Computed values

crystal & symmetry & case & functional & remark & average volume per atom [Å³ per atom] & experiment \\
\hline
MgCrBr₆ & R3̄, no. 148 & - & HSE06 & - & 26.2 & - \\
GaBP2 & P-4m2 & +1.2% biaxial strain in the (110) plane & LDA & - & 15.4 & - \\
TaNb₂S₂Se₄ & P3m1, no. 156 & - & r2SCAN+rVV10 & - & 21.3 & - \\
Ti₃SO₅ & P31m, no. 157 & - & HSE06+D3(BJ) & - & 13.2 & - \\
Fe3Ge & Pm-3n & - & r²SCAN & - & 12.4 & Fe3Ge (P63/mmc): volume 12.21 Å³/atom (diffraction) \\
CuGaC4N4 & P-43m & - & MS1 & - & 19.8 & - \\
zinc-blende gallium antimonide & - & - & PBEsol & - & 28.5 & - \\
GeS₂O₈ & C2/m, no. 12 & - & rVV10 & - & 12.8 & - \\
Zr₆GaZn & P6̄m2, no. 187 & - & vdW-DF-cx & - & 20.0 & - \\
YLuCo₂C₂ & Fmmm, no. 69 & - & HSE06 & doubtful & 15.3 & - \\
AgCdI3 & C2/m & - & PBEsol+D3(BJ) & - & 31.7 & - \\
potassium hydride & P6₃/mmc, no. 194 & - & LDA & - & 20.4 & KH (Fm-3m): volume 23.15 Å³/atom (diffraction) \\
Na3NbS2Se2 & Fmm2 & - & LDA & - & 22.4 & - \\
thortveitite-type indium germanate & C2/m, no. 12 & - & r²SCAN & - & 13.0 & volume 12.54 Å³/atom (diffraction) \\
Li₂LaO₆I & R3̄, no. 148 & at 8 GPa & revTPSS & - & 11.8 & - \\
ordered Mg₀.₇₅Zn₀.₂₅O & Pmmm, no. 47 & (001)-plane biaxial strain: +2.4% & PBEsol & - & 9.8 & - \\